optB88-vdW run on Rb2SiF6 (rubidium hexafluorosilicate) [Fm-3m, no. 225], (110) face, 12.2-Å-thick slab finished: E_vac − E_VBM = 8.12 eV
r2SCAN+rVV10 run on rutile (titanium dioxide), (100) face, 4.6-Å-thick slab finished: E_vac − E_VBM = 8.34 eV [lab value: TiO2 (P42/mnm): ionisation energy 7.57 eV (single crystal, (001) face, UPS work function plus XPS valence-band edge)]
HSE06@PBE run on chalcopyrite magnesium silicon nitride (110), 4.9-Å-thick slab finished: E_vac − E_VBM = 5.93 eV
PBE+D3(BJ) run on alpha-gallium oxide (0001), 9.1-Å-thick slab finished: E_vac − E_VBM = 6.80 eV
HSE06@PBE run on GaAl2As3, (010) surface slab, ~12 Å slab cut parallel to the {110} planes of the cubic parent structure finished: E_vac − E_VBM = 5.54 eV
PBE+D3(BJ) run on LiZnP (lithium zinc phosphide), (110) surface slab, roughly 14 Å in thickness, outermost Li sites occupied by In finished: E_vac − E_VBM = 3.89 eV
r2SCAN+D3(BJ) run on BiSbSeTe2 [R3m, no. 160], atomically thin sheet, 2L (remark: doubtful) finished: E_vac − E_VBM = 4.64 eV
HSE06@PBE run on Pb3Se2Te (010) [P2_1/m, no. 11], 4.4-Å-thick slab finished: E_vac − E_VBM = 5.11 eV
GGA-PBE run on monoclinic hafnium oxide (010) [P2_1/c, no. 14], 5.2-Å-thick slab finished: E_vac − E_VBM = 3.89 eV
GGA-PBE run on Ga2AlP3 [P3m1], (11-20) surface, 3.9 Å film finished: E_vac − E_VBM = 5.74 eV
PBE+D3(BJ) run on Zn2SSe [Pmc21], (010) surface, 20.2 Å film finished: E_vac − E_VBM = 5.66 eV
DFT-LDA run on InTe (indium monotelluride) [P6_3/mmc, no. 194], atomically thin sheet, 1 monolayer finished: E_vac − E_VBM = 5.65 eV
PBE+D3 run on Cd5STe4 (11-20) [R3m, no. 160], 9.0-Å-thick slab finished: E_vac − E_VBM = 5.30 eV
r2SCAN+rVV10 run on BiSbTe3 [R3m, no. 160], atomically thin sheet, 2L (remark: doubtful) finished: E_vac − E_VBM = 4.86 eV
DFT-LDA run on Mo3S5Se [Cm, no. 8], atomically thin sheet, 1 monolayer (remark: doubtful) finished: E_vac − E_VBM = 6.24 eV
r2SCAN0 run on YSc2N3, (110) surface slab, ~9 Å slab cut parallel to the {100} planes of the cubic parent structure finished: E_vac − E_VBM = 4.17 eV
GGA-PBE run on CaCrO4 [I41/amd], (110) surface, 13.0 Å film (remark: doubtful) finished: E_vac − E_VBM = 7.46 eV
revTPSS run on GeSi2N4 (010) [P2_1/m, no. 11], 4.5-Å-thick slab finished: E_vac − E_VBM = 5.93 eV
DFT-LDA run on ZrSiC2 (11-20) [P3m1, no. 156], 6.6-Å-thick slab finished: E_vac − E_VBM = 4.14 eV
DFT-LDA run on wurtzite GaAs [P63mc], (10-10) surface, 3.4 Å film finished: E_vac − E_VBM = 5.49 eV [lab value: GaAs (F-43m): ionisation energy 5.56 eV]
GGA-PBEsol run on hexagonal lanthanum chloride (0001), 4.3-Å-thick slab finished: E_vac − E_VBM = 8.27 eV
HSE06+D3(BJ) run on rock-salt barium selenide (001) [Fm-3m, no. 225], 16.4-Å-thick slab finished: E_vac − E_VBM = 4.80 eV [lab value: BaSe (cubic, Fm-3m): ionisation energy 4.7 eV (298 K, photoelectric threshold)]
GGA-PBE run on Pb3S2Se [I4/mmm], (110) surface, 6.1 Å film finished: E_vac − E_VBM = 4.45 eV
GGA-PBEsol run on MgZnHgTe3 (100) [Imm2, no. 44], 11.2-Å-thick slab finished: E_vac − E_VBM = 5.20 eV